## Cu3Pd3Sn2 [P-6m2]
DFT (r2SCAN) results
volume: 15.2 Å³ per atom

## AuCa2In8 [P4/mmm]
DFT (r2SCAN) results
volume: 25.2 Å³ per atom

## FeGe [Pnma]
DFT (r2SCAN) results
volume: 13.8 Å³ per atom
expt.: FeGe (P213): volume 12.89 Å³/atom (diffraction)

## C6ScV5 [C2/m]
DFT (r2SCAN) results
volume: 9.4 Å³ per atom

## As3O6Sb [Pc]
DFT (r2SCAN) results
volume: 17.6 Å³ per atom

## CrO6RuSn [P4_2nm]
r²SCAN+U results
volume: 10.9 Å³ per atom

## BaLaO6ScTi [R3]
DFT (r2SCAN) results
volume: 13.1 Å³ per atom

## N4Sr [Pnma]
DFT (r2SCAN) results
volume: 14.4 Å³ per atom

## CrNO2Ti [P-1]
DFT (r2SCAN) results
volume: 10.0 Å³ per atom

## O19Pb4Ta6 [I23]
DFT (r2SCAN) results
volume: 14.8 Å³ per atom

## Sm5Ir3 [P4/ncc]
DFT (r2SCAN) results
volume: 24.8 Å³ per atom

## PbSe4 [P2_1]
r²SCAN+rVV10 results
volume: 28.3 Å³ per atom

## Co7Si6O12Cl14 [P3]
r²SCAN+U+rVV10 results
volume: 17.9 Å³ per atom

## Pt7Te6 [R-3m]
r²SCAN+D4 results
volume: 22.5 Å³ per atom

## BeIrPt6SiTi [I4mm]
DFT (r2SCAN) results
volume: 14.6 Å³ per atom

## Ga3N4Zn2 [Pbam]
DFT (r2SCAN) results
volume: 12.0 Å³ per atom

## Bi4O9Sb2 [Aem2]
r²SCAN+rVV10 results
volume: 16.5 Å³ per atom

## B3 MgS
DFT (r2SCAN) results
volume: 22.7 Å³ per atom
expt.: MgS (Fm-3m): volume 17.61 Å³/atom (diffraction)

## B2O47Si18Zn8 [P1]
DFT (r2SCAN) results
volume: 13.3 Å³ per atom

## BCPSi [R3m]
DFT (r2SCAN) results
volume: 11.2 Å³ per atom

## CaIr5 [P6/mmm]
DFT (r2SCAN) results
volume: 17.3 Å³ per atom

## Zr3NbNi2 [Fd-3m]
DFT (r2SCAN) results
volume: 17.8 Å³ per atom

## BiInSi2Te6 [R3]
r²SCAN+rVV10 results
volume: 32.3 Å³ per atom

## Cs2NaFeF6 [Fm-3m]
DFT (r2SCAN) results
volume: 16.6 Å³ per atom
expt.: volume 16.68 Å³/atom (diffraction)

## BTa2 [I4/m]
DFT (r2SCAN) results
volume: 13.6 Å³ per atom
expt.: BTa2 (I4/mcm): volume 13.56 Å³/atom (diffraction)

## PdGeSe [P213]
r²SCAN+rVV10 results
volume: 18.5 Å³ per atom

## Bi2In4Zn [I4/mmm]
DFT (r2SCAN) results
volume: 28.0 Å³ per atom

## CF6O [Cmm2]
HSE06+D3 results
volume: 16.8 Å³ per atom

## NaLi7Mg4Cd4Bi8 [I-4m2]
r²SCAN+rVV10 results
volume: 26.4 Å³ per atom

## MoO5V [P4/n]
r²SCAN+U results
volume: 13.4 Å³ per atom
expt.: volume 13.30 Å³/atom (diffraction)

## AgTaTe2 [P6_3mc]
r²SCAN+rVV10 results
volume: 24.6 Å³ per atom

## ordered Sc1.5Al0.5B2N [R-3m]
DFT (r2SCAN) results
volume: 9.9 Å³ per atom